Calculated properties

Compound & Symmetry & Case & Theory & Mean atomic volume [A^3/atom] & measured \\
\hline
Cu3AsSe4 & I-42m & +3% uniaxial strain along [100] & PET-MAD-S 1.6 (machine-learned potential) & 21.5 & - \\
NbWMo & P3m1 & -3% (0001) biaxial strain & PBEsol & 15.7 & - \\
V$_{2}$MoS$_{6}$ & P4$_{2}$/mnm & - & r2SCAN & 17.8 & - \\
TiMoTe$_{4}$ & P$\bar{3}$m1 & -2% (0001) biaxial strain & rev-vdW-DF2 & 25.6 & - \\
Cu$_{4}$In$_{3}$Sn & Pmm2 & - & r2SCAN & 17.7 & - \\
Ge$_{2}$SbGaTe$_{5}$ & P3m1 & -1.5% (0001) biaxial strain & rev-vdW-DF2 & 28.0 & - \\
SrNbO$_{2}$Se & P4/mmm & - & PET-MAD-S 1.6 (machine-learned potential) & 17.5 & - \\
HfMoN$_{2}$ & P$\bar{6}$ & +1% strain applied along the [0001] axis & PBEsol & 11.4 & - \\
MgZnO$_{2}$ & P4/mmm & -1.6% strain applied along the [110] axis & PET-OMAD-S+D3(BJ) (machine-learned potential) & 9.3 & - \\
GeSnO4 & P312 & - & MACE-MPA-0+D3(BJ) (machine-learned potential) & 20.6 & - \\
cubic spinel germanium nitride & - & +1% (111) biaxial strain & PET-OMat-S (machine-learned potential) & 10.4 & - \\
CdHg5Sb4 & P-42m & - & PBEsol & 30.8 & - \\
Zn2SSe & R3m & - & Stillinger-Weber (force field) & 21.4 & - \\
NaSn$_{2}$As$_{2}$ & R$\bar{3}$m & +1% (0001) biaxial strain & BLYP & 29.8 & unstrained NaSn2As2 (R-3m): volume 25.55 Å³/atom (diffraction) \\
lanthanum aluminate & I4/mcm & - & PBEsol & 10.8 & LaAlO3 (Pm-3m): volume 11.11 Å³/atom (diffraction) \\
Pb2HfSnO6 & P4/mmm & at 15 GPa & r2SCAN & 12.8 & - \\
Sc3Al2N5 & Immm & - & PET-OMat-S (machine-learned potential) & 10.4 & - \\
rock-salt titanium nitride & Fm$\bar{3}$m & +1.5% strain applied along the [001] axis & PBEsol & 9.4 & unstrained TiN (Fm-3m): volume 9.49 Å³/atom (diffraction) \\
KLiS & P6$_{3}$/mmc & - & r2SCAN & 22.7 & - \\
ZrTi$_{3}$O$_{8}$ & Cmmm & - & rigid-ion Morse (force field) & 11.0 & - \\
V2C & P-3m1 & - & PET-MAD-S 1.6 (machine-learned potential) & 10.7 & V2C (Pbcn): volume 10.99 Å³/atom (diffraction) \\
WMoO$_{6}$ & Fm$\bar{3}$m & - & MACE-MPA-0 (machine-learned potential) & 14.3 & - \\
calcite-type InBO3 & R-3c & - & MACE-MPA-0 (machine-learned potential) & 10.9 & volume 10.36 Å³/atom (296 K, diffraction) \\
WSSe & P-6m2 & - & PBE+D3(BJ) & 18.6 & - \\
Al$_{3}$P$_{2}$As & Imm2 & -1% strain applied along the [001] axis & AM05 & 21.3 & - \\
Ca$_{2}$TaSnO$_{6}$ & P4/mmm & at p = 2.5 GPa & PBE & 13.3 & - \\
Ag$_{3}$Cu$_{3}$Sn$_{2}$ & Amm2 & +1% (010) biaxial strain & PBE & 17.3 & - \\
CaPd$_{2}$As$_{2}$ & I4/mmm & - & rSCAN & 18.9 & - \\
spinel ZnSc$_{2}$O$_{4}$ & - & +2% (001) biaxial strain & rigid-ion Morse (force field) & 12.1 & - \\
NaLiS2 & P-3m1 & - & PBEsol & 19.0 & - \\
Ta$_{2}$NbVO$_{10}$ & Pm & - & PBE & 13.8 & - \\
sphene (calcium titanium silicate) & C2/c & +4.5% (100) biaxial strain & SevenNet-0 (machine-learned potential) & 12.7 & unstrained CaTiSiO5 (C2/c): volume 12.44 Å³/atom (diffraction) \\